We ran DFT-r2SCAN on HO3Sc4 [Pm-3m, #221] and found that its net magnetization is 0.1 μ_B/atom. When a (01-13) slab of B4C3RuSi3 [P3m1, #156] is calculated with DFT-r2SCAN (remark: perhaps lowered by a distortion), the surface formation energy is 2.6 J/m2. When Al2GeHgSb4 [I-42m, #121] is calculated with DFT-HSE06, the theoretical direct band gap is 0.70 eV. When tetragonal inverse spinel magnesium orthostannate is calculated with DFT-r2SCAN, the incompressibility is 147 GPa. When the (01-12) surface of In2AlF9 [P321] is calculated with DFT-r2SCAN, the surface formation energy is 0.9 J/m2. We ran r2SCAN+rVV10 with independent particles and HSE06's gap, at long wavelengths on AgGaTe2 [I-42d] and found that its IPA birefringence Δn(0) in the static limit is 0.004 and its n(0) (IPA) is 3.04. Measurements on AgGaTe2 (I-42d) find a size of the birefringence of 0.017 (at 15000 nm) and a refractive index of 3.3 (chalcopyrite). We ran DFT-r2SCAN on Au6CdY2 [I4/mmm, #139] and found that its cell volume per atom is 20 Å³/atom. We ran DFT-r2SCAN on Ir2MnSe4 [C2/m, #12] and found that its phonon mean free path at 50% cumulative lattice thermal conductivity at room temperature (BTE, r2SCAN) is 24.9 nm and its fractional four-phonon contribution to the inverse lifetime of heat-carrying phonons at room temperature from Boltzmann transport theory at the r2SCAN level is 7.3 %. We ran r2SCAN+rVV10 on Sr3PdO4 [Pnma] and found that its cell volume per atom is 15 Å³/atom. We ran G₀W₀@r2SCAN (with r2SCAN's spin-orbit coupling added) on wurtzite aluminum antimonide and found that its theoretical smallest direct gap from G0W0 with spin-orbit coupling is 1.69 eV and its theoretical E_g,dir − E_g (G0W0+SOC) is 0.00 eV. We ran r2SCANh on Cu3GeO4 [P2/m, #10] and found that its theoretical band gap is 1.9 eV. When BiCl4Li [I4_1/a, #88] is calculated with r2SCAN+rVV10, the cell volume per atom is 23 Å³/atom.